Calculated properties

According to DFT-PBE, ZnSiN2 (No. 187) (remark: doubtful) has an average DOS within approximately ±0.2 eV of the Fermi level of 0.109 states/eV per atom. According to vdW-DF-C09, Nb3MoS8 (Pmm2) (+2% uniaxial strain along [001]) has a V/N of 19 Å^3/atom. At the PET-OMat-S (machine-learned potential) level, PtFeCo3Ni3 (P4mm) shows a V/N of 12 Å^3/atom. At the MACE-MPA-0 (machine-learned potential) level, CdZnGe4O10 (No. 38) shows a G_VRH of 50.89 GPa, a Young's modulus (Voigt–Reuss–Hill average) of 135.8 GPa, a Poisson's ratio (Hill) of 0.334, a longitudinal acoustic velocity (polycrystalline average) of 6.080 km s⁻¹, a shear sound speed (polycrystalline) of 3.036 km s⁻¹ and a Debye temperature ΘD from the average sound velocity of 445.3 K. At the DFT-PBEsol level, InP (No. 166) shows a V/N of 26 Å^3/atom. As measured, InP (F-43m) has a volume of 25.03 Å³/atom (diffraction). According to DFT-PBE, ordered Ga0.5Al0.5N (No. 156) has a crystal density of 4.623 g/cm³, a mean NN distance of 1.922 Å, an a of 3.172 Å, a unit-cell parameter c of 5.143 Å and a ⟨d⟩ from the Ga site to its 4 NNs of 1.959 Å. According to PBE+D3(BJ), HfSnS4 (P3m1) (+1% biaxial strain in the (0001) plane) has a V/N of 23 Å^3/atom. At the DFT (r2SCAN) level, CoNi2Si6 (No. 139) (+1% strain applied along the [100] axis) shows an average DOS within approximately ±0.2 eV of the Fermi level of 0.151 states/eV per atom. At the DFT-PBEsol level, Ge2Si (No. 225) shows an average DOS within approximately ±0.2 eV of the Fermi level of 0.519 states/eV per atom and an average vF of 11.19 10⁵ m/s. According to DFT (LDA), InTaS2Se2 (No. 6) (remark: doubtful: it includes the strain energy of another functional's geometry) has a formation energy per atom of -0.7 eV/atom. At the DFT-PBEsol level, KScNb2O6 (No. 121) shows a formation energy per atom of -2.6 eV/atom. According to DFT-PBE, ordered CdS0.5Se0.5 (No. 8) ((100) in-plane biaxial strain of +1%) has a V/N of 28 Å^3/atom. According to DFT (r2SCAN), rock-salt NaBr (Fm-3m) has an elastic stiffness constant C44 of 10.85 GPa, a Poisson's ratio (Hill) of 0.247, a longitudinal acoustic velocity (polycrystalline average) of 3.552 km s⁻¹, a shear sound speed (polycrystalline) of 2.057 km s⁻¹ and a Debye temperature ΘD from the average sound velocity of 228.4 K. When it is measured, the C44 is 10.15 GPa (NaCl type, single crystal, 298 K, adiabatic), the Poisson's ratio is 0.26, the longitudinal speed of sound is 3.28 km/s (at 298 K), the transverse speed of sound is 1.89 km/s (at 298 K) and the Debye temperature is 224 K (calorimetric, from low-temperature T^3 dependence). According to PBE+D3(BJ), HfZrS4 (P2/m) (-1% biaxial strain in the (100) plane) (remark: doubtful) has an effective mass of electrons of 0.50 mₑ. At the PET-MAD-S 1.6 (machine-learned potential) level, Sn4Se5S3 (Cm) (+1% biaxial strain in the (010) plane) shows an E(ε) − E(0) of 1.256 meV per atom and an average in-plane normal stress (+ tensile, − compressive) of 0.801 GPa. At the DFT-PBEsol level, ordered Al0.5In0.5P (No. 123) (remark: doubtful) shows an average vF of 5.601 10⁵ m/s.